Computed values

[r2SCAN] Fe3AlSi2 [#164]: mean atomic volume = 10.5 A^3/atom
[r2SCAN] Rb4B9S9 [#2]: mean atomic volume = 22.6 A^3/atom; vs expt.: volume 22.12 Å³/atom (diffraction)